Simulation summary

C15 Co2Nb (#227); optB86b-vdW; volume per atom 12.4 Å³ per atom; vs lab value: volume 12.95 Å³/atom (diffraction)
RbTaF6 (Fm-3m), +2% uniaxial strain along [001], other dimensions held; HSE06+BSE; Eb (lowest direct exciton) 4.941 eV; EX (lowest bright state) 5.117 eV; n(589 nm) with excitonic effects 1.385
Pb4As2ClBr (P2/m); SevenNet-l3i5 (machine-learned potential); volume per atom 30.4 Å³ per atom
SrMg2SbBi (P3m1), on the lattice of BaMg2SbBi; DD-RSH-CAM; calculated minimum direct band gap 1.266 eV
AgCdInSe3 (Cm); DFT-PBEsol; bulk modulus B 53 GPa
Cu2VW (#65), lattice parameters set to VWIr2 values; optB86b-vdW; density of electronic states g(E) within roughly 0.2 eV on either side of the Fermi level 1.123 states/eV per atom; Fermi-surface average of vF 2.720 10⁵ m/s
C3Si2Ti (#156), +0.5% (10-10) biaxial strain; DFT-PBEsol; volume per atom 11.3 Å³ per atom
GaPSc2 (#63), +0.5% (001) biaxial strain; optPBE-vdW; density of electronic states g(E) within roughly 0.2 eV on either side of the Fermi level 0.575 states/eV per atom; energy relative to the unstrained structure 0.382 meV per atom; mean biaxial stress (tension positive) 0.619 GPa